AgSi (No. 71) by PBEsol -> volume per atom 17 Å3/atom
Ti6Nb2VZn3 (Cmmm), -2.4% biaxial strain in the (001) plane by HSE06 -> volume per atom 16 Å3/atom
LaGaOSeS (No. 11) by PBEsol -> volume per atom 19 Å3/atom
SrNbP2O8 (No. 12) by PBEsol -> volume per atom 14 Å3/atom
Li2Ga (No. 63) by PET-MAD-S 1.6 (machine-learned potential) -> volume per atom 15 Å3/atom; vs experiment: volume = 15.83 Å³/atom (diffraction)
ordered Mg0.5Cd0.5Te (No. 122) by r2SCAN -> volume per atom 34 Å3/atom
BeZnTe2 (No. 115) by OFR2 -> volume per atom 25 Å3/atom
magnesium germanium nitride (MgGeN2) (No. 122) by SevenNet-0 (machine-learned potential) -> volume per atom 12 Å3/atom
CsSrCO3F (P-6m2) by r2SCAN+D4 -> volume per atom 17 Å3/atom
scheelite-type CaMoO4 (I41/a) by PET-OMAD-S (machine-learned potential) -> volume per atom 13 Å3/atom; vs experiment: volume = 12.98 Å³/atom (diffraction)
ordered In0.6Ga0.4P0.8Sb0.2 (No. 160), biaxially strained by +0.8% in the (0001) plane by r2SCAN+D4 -> volume per atom 25 Å3/atom
Al3BN2P2 (No. 8) by PET-OMat-S (machine-learned potential) -> volume per atom 13 Å3/atom
ordered Mg0.5Cd0.5Se0.25S0.75 (No. 25) by PET-OMat-S (machine-learned potential) -> volume per atom 20 Å3/atom
CoS (P4/nmm) by LDA (remark: doubtful) -> volume per atom 14 Å3/atom; vs experiment: CoS (P63/mmc): volume = 12.66 Å³/atom (diffraction)
ordered NbAs0.4P0.6 (No. 187) by PET-OMat-S (machine-learned potential) -> volume per atom 17 Å3/atom
Cs2AgInCl6 double perovskite (Fm-3m) by PET-MAD-S 1.6 (machine-learned potential) -> volume per atom 29 Å3/atom; vs experiment: volume = 28.68 Å³/atom (213 K, diffraction)